| Formula | Space group | System | Functional | Remark | Result | measured |
|---|---|---|---|---|---|---|
| Li4LaMg4Al4 | I4/mmm | - | PBE | - | volume per atom 20.0 A^3/atom | - |
| Rb2PtF6 | P-3m1 | - | r2SCAN | - | ΔE_f -2.39 eV per atom | - |
| UVB4 | Cmmm | - | PBE | - | volume per atom 9.9 A^3/atom | - |
| ZnMnPt2O6 | Cmmm | - | r2SCAN | the magnetic order is undecided | largest local moment 2.82 μB; volume magnetization μ_0M 0.32 T; magnitude of the spin polarization at the Fermi level 77 %; energetic preference for ferromagnetism over the lowest-lying alternative ordering 2.4 meV per magnetic atom | - |
| RbMnHfF7 | Cmcm | - | r2SCAN+U | - | ΔE_f -3.61 eV per atom | - |
| CsFeO3 | P63/mmc | - | r2SCAN+U | - | magnetic moment per atom 0.00 μB per atom | - |
| Ni7O8 | Pmmm | - | r2SCAN+U | - | ΔE_f -1.13 eV per atom | - |
| NbF4 | I4/mmm | compare: mixture | BEEF-vdW against the same mixture | - | BEEF-vdW energy relative to the mixture of competing phases 33 meV per atom | - |
| As2Te3 | Cm | - | r2SCAN+rVV10 | - | volume per atom 30.4 A^3/atom | As2Te3 (C2/m): volume 28.35 Å³/atom (300 K, diffraction) |
| Li5Ni3O8 | P2/c | - | r2SCAN | - | computed energy gap 0.69 eV | - |
| Mn4Co4NiSn | R-3m | - | PBE | - | magnetic moment per atom 1.80 μB per atom | - |
| CsNbBr3 | P-6m2 | - | r2SCAN+rVV10 | - | volume per atom 31.3 A^3/atom | - |
| Fe4NbO8 | Cc | - | r2SCAN+U | the magnetic order is undecided | magnetic moment per atom 0.08 μB per atom | - |
| La13Rh4Sb9Te4 | R3 | - | r2SCAN | - | ΔE_f -1.46 eV per atom | - |
| UPtB4 | Cmmm | - | r2SCAN | - | volume per atom 10.7 A^3/atom | - |
| LiGaS2 | Pna21 | gap: G0W0, wavelength: 589, thickness: 500 | r2SCAN+rVV10 with independent particles and G0W0's gap, where absorption reaches 1 per μm | - | threshold energy hν for an absorption coefficient of 1 per micron 5.00 eV | - |
| spinel CdIn2O4 | Fd-3m | - | PBE | - | computed E_g (direct) 0.98 eV | - |
| CsZnBi | P63/mmc | - | r2SCAN+rVV10 | - | bulk modulus B_0 24 GPa | - |
| Ba3RhO5 | P4/mmm | - | r2SCAN | the magnetic order is undecided | magnetic moment per atom 0.00 μB per atom | - |
| Ac3BiTe6 | R-3c | - | r2SCAN+rVV10 | - | magnetic moment per atom 0.00 μB per atom | - |
| ScMgNi2 | Fm-3m | - | r2SCAN | - | calculated density 5.29 g/cm3; cohesive energy of the solid 4.06 eV per atom; Fermi-level density of states 0.71 per eV per atom | - |
| ZnSiTe3 | Pcca | - | r2SCAN+rVV10 | - | calculated density 4.91 g/cm3; cohesive energy of the solid 3.02 eV per atom | - |
| Li2Mn3CuP3 | P-4m2 | - | r2SCAN | - | calculated density 3.98 g/cm3; energy relative to the most stable decomposition products 13 meV per atom; cohesive energy of the solid 3.62 eV per atom | - |
| Ta6Ni7Ir2Pt5 | C2/m | - | r2SCAN | - | ΔE_f -0.54 eV per atom | - |
| RbK2Au3As2 | R-3m | - | HSE06 | - | bulk modulus calculated with the HSE06 hybrid functional 23 GPa; elastic shear modulus μ at the HSE06 level 10 GPa; E (HSE06) 25 GPa | - |
| Al7CrO10(OH)4 | P1 | - | r2SCAN+U | - | shear modulus μ 152 GPa; Young's modulus of elasticity 366 GPa | - |
| ordered Mn3Ga0.5Al0.5C | P4/mmm | - | r2SCAN | - | ΔE_f -0.19 eV per atom | - |
| Dy2O3 | R-3c | - | r2SCAN | - | volume per atom 14.5 A^3/atom | Dy2O3 (Ia-3): volume 15.01 Å³/atom (diffraction) |
| PbBiFeS4 | Imm2 | - | r2SCAN linear response, Monte Carlo | - | AFM transition temperature T_N from linear-response J_ij 506 K | - |
| Ba2PbHfO6 | Fm-3m | - | HSE06 | - | computed E_g (direct) 4.07 eV; calculated density 8.37 g/cm3; energy relative to the most stable decomposition products 0 meV per atom | - |
| Li2FeTe2 | Ibam | - | r2SCAN+rVV10 | - | magnetic moment per atom 0.00 μB per atom | - |
| Ra2BaWO6 | R-3 | - | r2SCAN | - | volume per atom 17.6 A^3/atom | - |